DFT results

| compound | space group | theory | static dielectric constant κ | experiment |
|---|---|---|---|---|
| ScSbO3 | R3m | DFT-PBEsol | 13 | - |
| monoclinic ScS2 | C2/m, monoclinic | DFT-PBEsol | 15 | - |
| tetragonal KLi2SbSe4 | I-42m, tetragonal | DFT-r2SCAN | 8 | - |
| tetragonal germania | - | DFT-PBEsol | 14 | static permittivity 14.5 (single crystal, in the basal plane, infrared reflectance) |